Within HSE06 hybrid DFT, MgCrRh2 in P4/mmm is found to have a stiffness matrix element C13 of 101.7 GPa, a stiffness matrix element C33 of 221.8 GPa, a stiffness matrix element C44 of 102.3 GPa, a highest spin moment of any atom of 3.233 Bohr magnetons, a polycrystalline Poisson's ratio ν (Hill average) of 0.277 and a polycrystalline longitudinal sound velocity of 5.420 km s⁻¹. ordered Sn0.75Ge0.25Te in P2/c (ε = +3% along [001], all other strain components zero) was studied in r2SCAN meta-GGA, where its median photon energy of the optical transitions equals 1.626 eV, its elastic strain energy equals 6.185 meV/atom and its uniaxial stress (tension positive) equals 2.133 GPa. Within HSE06 hybrid DFT, SnGe5SeTe5 in Cm (-3% [001] uniaxial strain) is found to have a theoretical lowest direct band-gap energy E_dir of 0.663 eV. GaIn2Mg3Ba3 in P-62m ((11-20) plane strained biaxially by +3%) was studied in r2SCAN meta-GGA, where its atomic volume equals 33.8 A^3/atom. Measurements on unstrained Lu2O3 (I213) find a volume of 13.94 Å³/atom (diffraction). Within PET-MAD-S 1.6+D3(BJ) (machine-learned potential), lutetium oxide in Cmcm ((010) plane strained biaxially by -2%) is found to have an atomic volume of 12.0 A^3/atom. ZrNb2Pt in Ama2 was studied in PET-MAD-S 1.6 (machine-learned potential), where its atomic volume equals 18.2 A^3/atom. CdNaI3 in R-3 was studied in DFT (PBEsol), where its atomic volume equals 35.6 A^3/atom. ZrAu2K2Te4 in C222 was studied in TASK, where its theoretical band gap equals 0.93 eV. Ti3Si4C7 in R3m (at 4.5 GPa) was studied in PET-OMat-S (machine-learned potential), where its atomic volume equals 11.4 A^3/atom. Within r2SCAN meta-GGA, PbSiGe2 in Pmm2 is found to have a lattice parameter a of 4.170 Å, a lattice constant b of 4.174 Å, a c lattice constant of 12.02 Å, a density ρ of 6.039 g/cm3, an avg. NN distance r_NN of 2.515 Å and a shortest Si–neighbor distance in the first coordination shell of 2.456 Å. Pt2YGe2 in P4/nmm was studied in r2SCAN meta-GGA, where its atomic volume equals 18.4 A^3/atom. PtRuP in F-43m was studied in SCAN (remark: doubtful: it includes the strain energy of another functional's geometry), where its E_form equals -0.59 eV atom⁻¹. Within r2SCAN meta-GGA, lithium nitride in P6/mmm ((0001) plane strained biaxially by +1%) is found to have an ε_⊥ (normal to the (0001) plane) of -0.088 %. LaCe2Sn3Bi6 in C2/m (+2% uniaxial strain along [010]) was studied in HISS, where its near-Fermi-level density of states (DOS, window half-width ≈ 0.4 eV) equals 0.700 states/eV per atom. Within PET-OMat-S (machine-learned potential), Ti3C2N in Immm (at 6 GPa) is found to have an atomic volume of 9.8 A^3/atom. SnFeAgSe4 in Imma was studied in DFT (PBEsol), where its near-Fermi-level density of states (DOS, window half-width ≈ 0.4 eV) equals 0.634 states/eV per atom, its spin polarisation near the Fermi level equals -47.01 %, its isotropic shear modulus μ (Hill approximation) equals 23.14 GPa, its Hill-averaged Young's modulus equals 62.58 GPa, its highest spin moment of any atom equals 0.869 Bohr magnetons and its polycrystalline Poisson's ratio ν (Hill average) equals 0.352. stannite silver zinc tin sulfide was studied in DFT-LDA, where its atomic volume equals 21.9 A^3/atom. Within mBEEF, SnPtO4 in Cmmm (+0.75% biaxial strain in the (100) plane) is found to have an elastic strain energy of 1.725 meV/atom and a mean in-plane stress (negative in compression) of 4.409 GPa. LiSeAsO in Cm was studied in HSE06 hybrid DFT, where its theoretical lowest direct band-gap energy E_dir equals 1.392 eV. RuAlO3 in Pm-3m was studied in r2SCAN meta-GGA (remark: doubtful: two programs disagree under PBEsol), where its optical constant k at λ = 193 nm equals 1.771. Within r2SCAN meta-GGA, WSc2 in I4/mmm is found to have a near-Fermi-level density of states (DOS, window half-width ≈ 0.2 eV) of 1.478 states/eV per atom and an average Fermi velocity of 3.139 10⁵ m/s. Within mBJ, PbGe3O8 in C2/m (lattice parameters set to SnGe3O8 values) is found to have a hole effective mass (harmonic mean over directions) of 1.738 m₀. Within r2SCAN meta-GGA, AlNi6Te2 in I4mm (-1.5% [001] uniaxial strain) is found to have an avg. transverse strain ε_T of 0.659 %. Within MS-PBEl, GaCu2Fe in P4/mmm (lattice parameters set to FeNi2Ga values) is found to have a near-Fermi-level density of states (DOS, window half-width ≈ 0.2 eV) of 0.433 states/eV per atom, an average Fermi velocity of 4.444 10⁵ m/s, a spin polarisation near the Fermi level of -27.00 % and a highest spin moment of any atom of 1.894 Bohr magnetons. Al3Ga2NiLu3 in P-62m was studied in r2SCAN meta-GGA, where its density ρ equals 8.114 g/cm3, its avg. NN distance r_NN equals 2.674 Å, its lattice parameter a equals 6.755 Å, its c lattice constant equals 4.163 Å and its average distance from the Lu site to its 15 nearest neighbors equals 3.179 Å. C14H12Br4 in P-1 was studied in HSE06+D3, where its maximum distance from H to its first-shell neighbors equals 1.087 Å. Within MACE-MPA-0 (machine-learned potential), Al3Pd2RhY2La in Amm2 is found to have an atomic volume of 20.9 A^3/atom. Experimentally, C24H28N2O4 (C2/c) at ambient pressure has a volume of 9.47 Å³/atom (173 K, diffraction). Within r2SCAN+rVV10, C24H28N2O4 in C2/c (at 1 GPa) is found to have an atomic volume of 8.3 A^3/atom. BiInTlLaSe4 in P2/m was studied in HSE06 hybrid DFT, where its theoretical lowest direct band-gap energy E_dir equals 1.546 eV. Within r2SCAN0, Mg2Be4Se3Te3 in P3m1 is found to have a theoretical lowest direct band-gap energy E_dir of 3.078 eV. Mg2CdHgTe4 in I-4 (+3% biaxial strain in the (001) plane, other dimensions held) was studied in HSE06 hybrid DFT, where its theoretical band gap equals 1.65 eV. LaGeO2Br in I4mm was studied in r2SCAN meta-GGA, where its density ρ equals 5.512 g/cm3, its avg. NN distance r_NN equals 2.418 Å, its lattice parameter a equals 3.941 Å, its c lattice constant equals 12.54 Å and its average distance from the Ge site to its 4 nearest neighbors equals 2.164 Å.